{"formula": "MgCo2O3", "sg": "P3m1", "xc": "LDA+U", "remark": "not the ground state", "volume [Å³ per atom]": 11.6}
{"formula": "As₂FePdSe₂", "sg": "P2₁", "xc": "DFT (LDA)", "volume [Å³ per atom]": 16.7}
{"formula": "GeO₈Si₃", "sg": "C2", "xc": "SevenNet-0+D3(BJ) (machine-learned potential)", "volume [Å³ per atom]": 14.0}
{"formula": "Li4PCl", "sg": "R-3m", "case": "-1% biaxial strain in the (0001) plane", "xc": "DFT (LDA)", "volume [Å³ per atom]": 16.9}
{"formula": "Ge₃N₈Zr₃", "sg": "C2", "xc": "DFT (r2SCAN)", "volume [Å³ per atom]": 12.8}
{"formula": "C49 hafnium disilicide", "xc": "PET-MAD-S 1.6 (machine-learned potential)", "volume [Å³ per atom]": 16.1, "lab value": "volume = 16.23 Å³/atom (diffraction)"}
{"formula": "Ca₂O₆SnTa", "sg": "P4/mmm", "xc": "SevenNet-l3i5 (machine-learned potential)", "volume [Å³ per atom]": 13.5}
{"formula": "S₃SeSn₂Zn₂", "sg": "P3m1", "xc": "PET-OMat-S (machine-learned potential)", "volume [Å³ per atom]": 28.1}
{"formula": "L12 TiZn₃", "sg": "Pm3̄m", "xc": "RPBE", "volume [Å³ per atom]": 15.6, "lab value": "volume = 15.20 Å³/atom (diffraction)"}
{"formula": "O₈Sn₃Ti", "sg": "Cmmm", "xc": "rigid-ion Morse (force field)", "volume [Å³ per atom]": 11.6}
{"formula": "CN₂NbTaV", "sg": "Amm2", "case": "under biaxial strain of +3% in the (010) plane", "xc": "DFT (PBEsol)", "volume [Å³ per atom]": 11.1}
{"formula": "GaSn", "sg": "Imm2", "xc": "DFT (PBE)", "volume [Å³ per atom]": 23.9}
{"formula": "PrNi3Ga2", "sg": "P-62m", "xc": "DFT (PBE)", "volume [Å³ per atom]": 15.8}
{"formula": "CPbSiSn", "sg": "R3m", "case": "under 3 GPa pressure", "xc": "PET-OMat-S (machine-learned potential)", "volume [Å³ per atom]": 20.0}
{"formula": "AuLiSb", "sg": "P4/nmm", "case": "under biaxial strain of -3% in the (100) plane", "xc": "MACE-MPA-0 (machine-learned potential)", "volume [Å³ per atom]": 22.3}
{"formula": "F₆FeRb₃", "sg": "I4/mmm", "xc": "PET-OMat-S (machine-learned potential)", "volume [Å³ per atom]": 20.7}
{"formula": "AlCHfTa", "sg": "P6₃mc", "xc": "DFT (r2SCAN)", "volume [Å³ per atom]": 15.2}
{"formula": "HfO₉Sr₃Ti₂", "sg": "P4/mmm", "case": "under biaxial strain of -1% in the (100) plane", "xc": "DFT (r2SCAN)", "volume [Å³ per atom]": 12.5}
{"formula": "NbO₈TiV₂", "sg": "Cmm2", "xc": "DFT (PBE)", "volume [Å³ per atom]": 10.8}
{"formula": "Ag₂Cu₇NiPt₂", "sg": "Pmm2", "xc": "MACE-MPA-0 (machine-learned potential)", "volume [Å³ per atom]": 13.6}
{"formula": "palladium(II) selenide (PdSe)", "sg": "P4₂/m", "case": "+1% [100] uniaxial strain", "xc": "MACE-MPA-0 (machine-learned potential)", "volume [Å³ per atom]": 21.0, "lab value": "unstrained PdSe (P42/mbc): volume = 19.50 Å³/atom (153 K, diffraction)"}
{"formula": "AlGa₃N₄", "sg": "P3m1", "case": "under biaxial strain of +1% in the (0001) plane", "xc": "DFT (r2SCAN)", "volume [Å³ per atom]": 11.3}
{"formula": "α-Ti", "sg": "P63/mmc", "xc": "GFN1-xTB (tight binding)", "volume [Å³ per atom]": 18.3, "lab value": "volume = 17.66 Å³/atom (diffraction)"}
{"formula": "O₆PbSc₂Zr", "sg": "R32", "case": "under 4 GPa pressure", "xc": "PET-OMAD-S (machine-learned potential)", "volume [Å³ per atom]": 12.3}
{"formula": "Mg₅O₇Zn₂", "sg": "C2/m", "case": "+3% [010] uniaxial strain", "xc": "DFT (PBEsol)", "volume [Å³ per atom]": 9.6}
{"formula": "Br₂Sc", "sg": "Fm3̄m", "xc": "DFT (PBE)", "volume [Å³ per atom]": 26.3}
{"formula": "Sr2NbTiO6", "sg": "P4/mmm", "case": "+1% biaxial strain in the (001) plane", "xc": "DFT (r2SCAN)", "volume [Å³ per atom]": 12.8}
{"formula": "titanium monocarbide (TiC)", "sg": "P6₃/mmc", "xc": "PET-OMat-S (machine-learned potential)", "volume [Å³ per atom]": 12.2, "lab value": "TiC (Fm-3m): volume = 10.13 Å³/atom (diffraction)"}
{"formula": "CNZr₃", "sg": "R3c", "xc": "DFT (LDA)", "volume [Å³ per atom]": 14.3}
{"formula": "aluminum nitride (AlN)", "sg": "P6₃/mmc", "xc": "DFT (r2SCAN)", "volume [Å³ per atom]": 8.4, "lab value": "AlN (P63mc): volume = 10.43 Å³/atom (diffraction)"}
{"formula": "CuLi₃O₃", "sg": "P4₂/mnm", "case": "under biaxial strain of +3% in the (001) plane", "xc": "DFT (PBE)", "volume [Å³ per atom]": 10.3}
{"formula": "nickel monophosphide (NiP)", "sg": "Cmcm", "xc": "DFT (PBEsol)", "volume [Å³ per atom]": 11.8, "lab value": "NiP (Pbca): volume = 12.72 Å³/atom (diffraction)"}